DFT results

CdCrF6 (space group No. 148), constrained to the ZnCrF6 lattice by DFT (r2SCAN) → net spin moment 0.25 μB/atom
TiAgF6 (space group P-1), +0.5% biaxial strain in the (001) plane by DFT (PBEsol) → net spin moment 0.12 μB/atom
Cu2CrBr6 (space group No. 148) by DFT-LDA → net spin moment 0.24 μB/atom
Fe3Ni2 (space group C2/m) by PBEsol+SOC → net spin moment 1.75 μB/atom [measured: Fe0.6Ni0.4 (alloy, Fm-3m): saturation moment per atom = 1.78 μB (magnetisation)]
ScVSi (space group No. 129) by hybrid DFT (HSE06) → net spin moment 0.20 μB/atom
Cs2KMoF6 (space group Fm-3m) by DFT (r2SCAN) → net spin moment 0.30 μB/atom
alpha-AuO2F6 by rVV10 → net spin moment 0.11 μB/atom
MnNiO2 (space group No. 65), at a pressure of 12 GPa by DFT (PBEsol) → net spin moment 1.07 μB/atom
MoFeCoPb (space group No. 216) by DFT (PBEsol) → net spin moment 0.73 μB/atom
CoPtSi (space group No. 216), constrained to the IrPtSi lattice by hybrid DFT (HSE06) → net spin moment 0.00 μB/atom
CaCoPtO6 (space group No. 149), constrained to the CaIrPtO6 lattice by optB88-vdW → net spin moment 0.33 μB/atom
CsRhF6 (space group No. 148) by hybrid DFT (HSE06) → net spin moment 0.25 μB/atom